First-principles data

rock-salt lanthanum monoarsenide in Fm-3m, No. 225 was studied in GGA-PBEsol, where its volume equals 28.5 Å³ per atom. When it is measured, the volume is 28.72 Å³/atom (diffraction).
Within WC, platinum thallium sulfide (Pt2TlS3) in P-3m1, No. 164 (-1.5% equibiaxial strain in (0001)) is found to have a calculated band gap of 1.06 eV.
LaMnAu2 in P4/mmm was studied in GGA-PBEsol, where its DOS near EF (about ±0.2 eV) equals 0.654 states/eV per atom, its avg. Fermi velocity vF equals 4.402 10⁵ m/s, its spin polarization around the Fermi energy equals -23.49 % and its maximum local spin moment equals 3.881 μ_B.
A two-dimensional structure of titanium vanadium sulfide (TiVS4) was studied in r2SCAN+rVV10, where its DOS near EF (about ±0.2 eV) equals 0.314 states/eV per atom, its spin polarization around the Fermi energy equals 80.76 % and its maximum local spin moment equals 1.175 μ_B.
Within r2SCAN+rVV10, zirconium platinum sulfide (ZrPtS4) in C2/m, No. 12 is found to have a ΔHf of -1.09 eV/atom.
Within r²SCAN, cubic disodium molybdate (+1% uniaxial deformation along [001], cell otherwise fixed) is found to have a static dielectric constant ε0 of 6.1. In the lab, unstrained Na2MoO4 (α, Fd-3m) shows a static permittivity of 4.1 (ceramic, at 13.394 GHz, sintered at 660 °C).
Within GGA-PBEsol, CaMnN2 in P63/mmc (spins alternating (0001) planes) (remark: doubtful: it includes the strain energy of another functional's geometry) is found to have an energy relative to the FM-initialized state of -11.19 meV per Mn atom.
Ge2N2O in Cmc21, No. 36 (+1% equibiaxial strain in (001)) was studied in GGA-PBE, where its hole effective mass (harmonic mean over directions) equals 1.631 m₀, its E_strain equals 1.370 meV/atom and its direction-averaged in-plane stress σip (positive for tension) equals 1.907 GPa.
gallium aluminum antimonide (Ga3AlSb4) in R3m, No. 160 was studied in GGA-PBEsol, where its calculated smallest direct gap equals 0.169 eV.
Within PBEsol0, TiAsCl in P3m1, No. 156 is found to have a calculated band gap of 1.83 eV.
VY2PO8 in I-4m2, No. 119 ((001)-plane biaxial strain: -3%, cell clamped out of plane) was studied in r²SCAN, where its calculated smallest direct gap equals 3.454 eV.
Within GGA-PBEsol, InSbSeTe2 in Imm2 (+1.2% biaxial strain in the (001) plane) is found to have a largest In–ligand distance in the first coordination shell of 3.171 Å and an ε⊥ (normal to the (001) plane) of -1.062 %.
Within Stillinger-Weber (force field), Cd4SSeTe2 in Pm, No. 6 is found to have an arithmetic mean of the Voigt and Reuss shear moduli of 25.26 GPa, a VRH Young's modulus of 64.50 GPa, a Poisson's ratio (Hill) of 0.277, a vL (polycrystal) of 3.803 km/s, a polycrystalline transverse sound velocity of 2.113 km/s and a Debye temperature (elastic) of 225.7 K.
Within GGA-PBE, Nb in Im-3m (at 4 GPa) is found to have a DOS near EF (about ±0.2 eV) of 1.511 states/eV per atom and an avg. Fermi velocity vF of 5.632 10⁵ m/s.
Within PET-OMAD-S+D3(BJ) (machine-learned potential), Mg5S2Se2Te in I-4m2, No. 119 is found to have an elastic constant C44 of 19.12 GPa.
Within rev-vdW-DF2, magnesium iron selenide (MgFe3Se4) in P-4m2, No. 115 (spin-restricted) is found to have a volume of 19.4 Å³ per atom.